DFT results

GGA-PBE run on AgAs3 in Pm-3m finished: formation energy = 0.4 eV/atom
r²SCAN run on RhTa2 in I4/mcm finished: formation energy = -0.3 eV/atom
vdW-DF-cx run on C2MoV in Pmma (remark: doubtful: it includes the strain energy of another functional's geometry) finished: formation energy = -0.2 eV/atom
GGA-PBEsol run on C3V2W in P-62c finished: formation energy = -0.2 eV/atom
GGA-PBEsol run on PbSn4S5 in I4/mmm finished: formation energy = -0.5 eV/atom
GGA-PBE run on Sr2Ni2Sn in C2/c finished: formation energy = -0.3 eV/atom
MACE-MPA-0 (machine-learned potential) run on RbAuSe in Cmcm finished: formation energy = -0.8 eV/atom
GGA-PBE run on Cd5S4Se in R3m finished: formation energy = -0.7 eV/atom
GGA-PBEsol run on ClNNi2 in P-4m2 finished: formation energy = 0.0 eV/atom
AM05 run on Mo5W in P2/m (remark: doubtful: it includes the strain energy of another functional's geometry) finished: formation energy = 0.0 eV/atom
GGA-PBE run on LaLuAl2O6 in I-42m finished: formation energy = -3.2 eV/atom
GGA-PBE run on Ca2Sb in I4/mmm finished: formation energy = -0.9 eV/atom
optB88-vdW run on PtSn2Zn in P-3m1 finished: formation energy = -0.3 eV/atom
PW91 run on O5TaV in I4mm finished: formation energy = -2.5 eV/atom
r²SCAN run on SnO (tin monoxide) in Cmce (remark: doubtful: it includes the strain energy of another functional's geometry) finished: formation energy = -1.2 eV/atom; vs experiment: SnO (P4/nmm): formation enthalpy = -280.7 kJ/mol (298 K)
r²SCAN run on PbSrHf2O6 in P-6m2 finished: formation energy = -2.8 eV/atom
GGA-PBE run on CaMgAgN in F-43m finished: formation energy = 0.2 eV/atom
GGA-PBE run on CsOSeTi in Pmm2 finished: formation energy = -1.5 eV/atom
LDA run on GaInSe2 in P-6m2 (remark: doubtful: it includes the strain energy of another functional's geometry) finished: formation energy = -0.5 eV/atom
PBE+D3(BJ) run on V3ReS6Se2 in P3m1 finished: formation energy = -0.8 eV/atom
GGA-PBE run on WS3 (tungsten trisulfide) in P-421m finished: formation energy = -0.2 eV/atom
GGA-PBE run on PdCd3 in Pm-3m finished: formation energy = -0.2 eV/atom
LDA run on Bi2Ge2Te5 in Cm (remark: doubtful: it includes the strain energy of another functional's geometry) finished: formation energy = -0.1 eV/atom; vs experiment: Bi2Ge2Te5 (P-3m1): formation enthalpy = -210 kJ/mol (powder, 298 K, EMF of concentration cells)
LDA run on LiGaS2 (lithium thiogallate) in P3m1 finished: formation energy = -1.0 eV/atom